crystal & symmetry & case & experiment & method & remark & calculated band gap [eV] \\
\hline
La2YLuO6 (lanthanum yttrium lutetium oxide) & Cm, monoclinic & - & - & PBE0@PBE & - & 6.71 \\
magnesium chloride (MgCl2) & Pna2_1, orthorhombic & - & MgCl2 (R-3m): band gap = 9.2 eV & HSEsol & - & 6.54 \\
Tl3SiF7 & P4/mbm, tetragonal & - & - & HSE06@PBE & - & 4.67 \\
MoZrTeO8 & P3m1, trigonal & - & - & GW (G0W0 from PBE) & - & 5.40 \\
ilmenite cadmium metastannate & - & - & band gap = 3.07 eV (ilmenite) & HSE06 hybrid DFT & - & 2.73 \\
cesium lead bromide (CsPbBr3) & I4/mcm, tetragonal & (1 0 0) face, film thickness 4.1 Å & - & DFT (PBEsol) & - & 1.87 \\
gallium (Ga) & - & (0001)-oriented film, thickness ≈ 12 Å & - & r2SCAN+D4 & - & 0.00 \\
NaZnAs & P4/nmm & (100) surface, 10.3 Å film & - & PBE+D3(BJ) & - & 0.20 \\
Ga4CO4 & Cmc2_1, orthorhombic & - & - & HSE06@PBE & - & 4.19 \\
TiSnSe4 (titanium tin selenide) & P2_1/m, monoclinic & two-dimensional crystal, number of layers: 1 & - & DFT-LDA & doubtful: the gap is so narrow that the bands may be crossed or inverted & 0.11 \\
ilmenite-type LiNbO3 & R-3 & - & LiNbO3 (R3c): optical gap = 3.8 eV (single crystal, onset of fundamental absorption, approximate) & DFT (PBE) & - & 3.94 \\
ordered AlAs0.5P0.5 & P-4m2, tetragonal & - & - & HSE06 hybrid DFT & - & 2.04 \\
RbKSe3 (rubidium potassium selenide) & Cm, monoclinic & - & - & DFT (PBEsol) & - & 0.63 \\
TiCu2Al & P4mm & - & - & r2SCAN meta-GGA & - & 0.00 \\
beta-silicon nitride & - & - & Si3N4 (amorphous): band gap = 5.0 eV (298 K) & DFT (PBEsol) & - & 4.17 \\
ordered SrSe0.5S0.5 & P4/mmm, tetragonal & - & - & HSE06@PBE & - & 3.32 \\
LuScSbBi & - & (11-20)-oriented film, thickness ≈ 9 Å & - & HSEsol & - & 0.00 \\
Ba2ZrTiO6 & P4/mmm & - & Ba2ZrTiO6 (alloy, Pm-3m): band gap = 3.3 eV (diffuse reflectance) & revPBE & - & 2.14 \\
TiTaC2 (titanium tantalum carbide) & P4/mmm, tetragonal & (1 1 0) face, film thickness 4.4 Å & - & DFT (PBEsol) & - & 0.00 \\
NaLaCd4P4 (sodium lanthanum cadmium phosphide) & P2/m, monoclinic & (1 0 0) face, film thickness 21.0 Å & - & HSE06@PBE & - & 1.55 \\
rock-salt TaC & Fm-3m & (110) surface, 15.7 Å film & - & revPBE & - & 0.00 \\
intermetallic Cu3Al2(0 0 1) slab & C2/m, monoclinic & film thickness 4.2 Å & bulk Cu3Al2 (δ): band gap = 0 eV (metallic, no gap) & PBE+D3(BJ) & - & 0.00 \\
silica (SiO2) & C222_1, orthorhombic & (1 1 0) face, film thickness 4.3 Å & bulk SiO2 (amorphous, fused silica): band gap = 8.9 eV & HSE06@PBE & - & 7.47 \\
SnO & Pmn21 & sheet, 1 layer & SnO (P4/nmm): optical gap = 4.2 eV (nanostructure, 1 layer, electron energy-loss onset) & PBE+D3(BJ) & - & 2.58 \\